## wurtzite ZnO (P6_3mc)
revPBE results
volume: 13 Å³/atom
experimental value: volume = 11.90 Å³/atom (293 K, diffraction)

## rock-salt SrTe
r²SCAN0 results
energy of formation: -2.2 eV/atom